Calculated properties

PBEsol gives rhombohedral rubidium lithium bismuth oxide (RbLiBi2O6) [R3] a volume of 14.2 Å³ per atom.
SevenNet-0 (machine-learned potential) gives CaIrO3-type Ga2O3 a volume of 9.6 Å³ per atom. Measurements on Ga2O3 (C2/m) find a volume of 10.44 Å³/atom (273 K, diffraction).
PBE predicts that indium phosphide (InP) has a volume of 26.6 Å³ per atom. In experiments on it, the volume is 25.03 Å³/atom (diffraction).
PBE+D3(BJ) gives hexagonal zirconium bromide (ZrBr3) [P6_3/mcm] (biaxially strained by +0.8% in the (11-20) plane) a volume of 30.6 Å³ per atom.
LDA predicts that cubic bismuth sulfide (BiS) [Fm-3m] has a volume of 24.5 Å³ per atom.
MACE-MPA-0 (machine-learned potential) predicts that orthorhombic Sn2GeSiSe8 [Cmm2] has a volume of 25.8 Å³ per atom.
SevenNet-l3i5 (machine-learned potential) predicts that InGaAl2N4 [P3m1] has a volume of 12.2 Å³ per atom.
PBEsol gives orthorhombic magnesium zinc mercury telluride (MgZnHgTe3) [Imm2] a volume of 31.8 Å³ per atom.
PET-MAD-S 1.6 (machine-learned potential) predicts that orthorhombic niobium tungsten titanium oxide (NbWTi2O8) [Imm2] (+1% [010] uniaxial strain) has a volume of 11.1 Å³ per atom.
rigid-ion Morse (force field) gives tetragonal Sn2GeSiO8 [I-4] (biaxially strained by +1.6% in the (110) plane) a volume of 10.7 Å³ per atom.
rev-vdW-DF2 gives trigonal W2Sn2S5Te3 [P3m1] (biaxially strained by -1% in the (0001) plane) a volume of 22.4 Å³ per atom.
SevenNet-l3i5 (machine-learned potential) predicts that Pb3ZrTi2O9 [Pmm2] (+1% biaxial strain in the (001) plane) has a volume of 14.3 Å³ per atom.
PET-OMat-S (machine-learned potential) gives monoclinic PtRu3GeSi3 [Pm] a volume of 14.3 Å³ per atom.
optB88-vdW gives trigonal SnMoS3Se [P3m1] (at 1.5 gigapascals) a volume of 20.8 Å³ per atom.
vdW-DF predicts that cubic intermetallic RuNi2Ga [Fm-3m] has a volume of 13.2 Å³ per atom.
PBE gives tetragonal SbBP2 [P-4m2] a volume of 18.3 Å³ per atom.
PBE gives monoclinic intermetallic MnAl12Pb16 [Cm] a volume of 26.1 Å³ per atom.
PET-MAD-S 1.6 (machine-learned potential) gives hexagonal molybdenum silver sulfide (Mo3AgS3) [P6_3/m] a volume of 18.2 Å³ per atom.
LDA predicts that TaGe [P63/mmc] (at 4.5 GPa) has a volume of 15.8 Å³ per atom.
SevenNet-l3i5 (machine-learned potential) predicts that SrZrNi4P4 [C2/m] (at 9 GPa) has a volume of 13.4 Å³ per atom.
PBE gives monoclinic platinum nickel titanium silicide (PtNi3Ti2Si2) [Pm] (+1.2% [001] uniaxial strain) a volume of 13.2 Å³ per atom.
SevenNet-0 (machine-learned potential) gives rhombohedral LaErPAs [R3m] (+0.5% [0001] uniaxial strain) a volume of 25.7 Å³ per atom.
PBEsol predicts that K3W4O12 [Im-3m] (at 4 GPa) has a volume of 12.1 Å³ per atom.
PBEsol predicts that tetragonal gallium aluminum antimonide (GaAl6Sb7) [I-4m2] (biaxially strained by +1% in the (001) plane) has a volume of 29.5 Å³ per atom.
PBE+D3(BJ) predicts that InAlTe3 [P63/mmc] (at 2 GPa) has a volume of 29.9 Å³ per atom.
RPBE gives CsCl-type YZn a volume of 23.8 Å³ per atom. When it is measured, the volume is 22.90 Å³/atom (diffraction).
PET-MAD-S 1.6 (machine-learned potential) gives hexagonal tungsten titanium silicide (WTiSi2) [P-6m2] (remark: doubtful: it relaxed to a cell whose proportions differ from the given one's by over 8%) a volume of 15.2 Å³ per atom.
r2SCAN gives B2 CoAl [Pm-3m] (at 20 GPa) a volume of 10.4 Å³ per atom.
MEAM (force field) gives hexagonal intermetallic CuCo3 [P-6m2] a volume of 11.3 Å³ per atom.
Tersoff (force field) predicts that SiGe [Amm2] (+1.2% biaxial strain in the (100) plane) has a volume of 21.7 Å³ per atom.
PBEsol predicts that trigonal lithium aluminum sulfide (LiAlS2) [P3m1] has a volume of 19.5 Å³ per atom.
r2SCAN gives monoclinic aluminum scandium indium nitride (Al2ScInN4) [P2/m] (+2.4% [001] uniaxial strain) a volume of 10.3 Å³ per atom.